Formula & Space group & Case & Method & Remark & Result & measured \\
\hline
Ca2RuO4 & Cmce & -1% isotropic strain within the (001) plane & r2SCAN meta-GGA & - & magnetic moment 0.29 μB per atom & - \\
antifluorite Rb2S & - & at 3 GPa & GGA-PBE & - & lowest optical phonon at the zone centre (negative if imaginary) 95.64 cm⁻¹; mean electronic relative permittivity 3.266 & - \\
NbSi6C7 & R3m & +1% isotropic strain within the (0001) plane & GFN1-xTB (tight binding) & - & density of states within about 0.4 eV of the Fermi level 0.235 states/eV per atom & - \\
RbYCr2O6 & P4/mmm & FM ordering & DFT-LDA & - & density of states within about 0.4 eV of the Fermi level 0.433 states/eV per atom; spin polarisation near the Fermi level 82.67 %; largest spin moment on one atom 1.569 μB & - \\
Ba2Mg3MnCd4 & P4/nmm & - & GGA-PBE & - & magnetic moment 0.39 μB per atom & - \\
PF5 & P63/mmc & +2.25% shear, axes [1-100] and [0001] & rev-vdW-DF2 & - & electron effective mass 0.72 electron masses & - \\
LuScTa2O8 & P2 & +1.6% isotropic strain within the (001) plane & GGA-PBE & - & volume 12.5 Å³ per atom & - \\
Ga5NP2As2 & R3m & - & PET-OMAD-S (machine-learned potential) & - & elastic constant C44 37.35 GPa & - \\
C & R-3m & initial symmetry R-3m, configuration 1 & PET-OMat-S (machine-learned potential) & doubtful: it includes the strain energy of another functional's geometry & energy relative to the P63/mmc structure -2.31 meV/atom & - \\
Fe2CoAl & P4/mmm & +4.5% shear strain between [110] and [001] & PW91 & - & density of states within about 0.2 eV of the Fermi level 0.911 states/eV per atom; mean Fermi velocity 2.516 10⁵ m/s; spin polarisation near the Fermi level -58.93 %; largest spin moment on one atom 1.974 μB & - \\
TiSiO4 & F-43m & - & SCAN & - & electron effective mass 4.03 electron masses & - \\
EuIrIn & Pnma & - & PBE+U & - & volume 23.6 Å³ per atom & - \\
Sr2HfSnS6 & P-3m1 & at 4.5 GPa & GGA-PBEsol & - & volume 21.7 Å³ per atom & - \\
CoNi4Cu5 & P-6m2 & -3% isotropic strain within the (0001) plane & PET-OMat-S (machine-learned potential) & - & volume 10.7 Å³ per atom & - \\
LiAlSi2N4 & I-4 & - & PBE+D3(BJ) & - & electron effective mass 0.41 electron masses & - \\
rock salt VN & Fm-3m & - & rSCAN & - & volume 8.6 Å³ per atom & volume 8.79 Å³/atom (diffraction) \\
ordered GaSe0.25S0.75 & P3m1 & +1.5% isotropic strain within the (0001) plane & r2SCAN+D3(BJ) & - & volume 22.8 Å³ per atom & - \\
alpha-Si3N4 & P31c & -2.4% uniaxial strain along [0001] & GFN1-xTB (tight binding) & - & volume 11.3 Å³ per atom & unstrained Si3N4 (P31c): volume 10.49 Å³/atom (diffraction) \\
MgCd2CoO4 & Cm & uniaxially strained by -1.5% along [001] & HSEsol & - & largest spin moment on one atom 2.437 μB & - \\
TiPt3SSe7 & P3m1 & -2.4% isotropic strain within the (11-20) plane & PBE+D3(BJ) & - & magnetic moment 0.01 μB per atom & - \\
Cs2AuInBr6 & P4/mmm & - & GGA-PBE & doubtful: it includes the strain energy of another functional's geometry & formation energy -1.17 eV per atom & - \\
SrZrCo4Ge4 & C2/m & - & SevenNet-l3i5 (machine-learned potential) & - & lowest optical phonon at the zone centre (negative if imaginary) 84.57 cm⁻¹ & - \\
HfNbN2 & P-6m2 & - & RPBE & - & density of states within about 0.2 eV of the Fermi level 0.363 states/eV per atom; mean Fermi velocity 4.371 10⁵ m/s & - \\
WVC2 & Pmm2 & +2.4% shear strain between [001] and [100] & r2SCAN meta-GGA & - & theoretical band gap 0.00 eV & - \\
SrHfO3 & P4/mbm & - & r2SCAN meta-GGA & - & formation energy -3.74 eV per atom & SrHfO3 (Pnma): formation enthalpy -426.26 kcal/mol, or -3.6969 eV/atom (298 K) \\
WC-type NbN & - & at 12 GPa & GGA-PBEsol & - & lowest optical phonon at the zone centre (negative if imaginary) 555.9 cm⁻¹ & - \\
Cs2SnF6 & P-3m1 & - & HSE06@PBE & - & theoretical band gap 7.59 eV & - \\
rock salt CdTe & Fm-3m & -1.5% isotropic strain within the (001) plane & r2SCAN meta-GGA & - & density 7.203 g/cm³; mean distance to the nearest neighbour 2.997 Å; shortest distance from Te to its first shell of neighbours 2.997 Å; longest distance from Te to its first shell of neighbours 3.081 Å; strain normal to the (001) plane 1.266 % & unstrained CdTe (cubic, F-43m): density 5.86 g/cm³ \\
Cr2I2ClBr3 & - & ultrathin sheet, both in-plane lattice constants changed by +0.5% & PBEsol+U & - & magnetic moment 0.75 μB per atom & - \\
monoclinic Na3YCl6 & P21/c & - & r2SCAN meta-GGA & - & volume 24.8 Å³ per atom & volume 25.23 Å³/atom (293 K, diffraction) \\
PbZnSSe & P3m1 & at 4 GPa & GGA-PBE & - & volume 26.6 Å³ per atom & - \\
HfTi2TaN4 & P2/m & - & GGA-PBE & - & density of states within about 0.2 eV of the Fermi level 0.433 states/eV per atom & - \\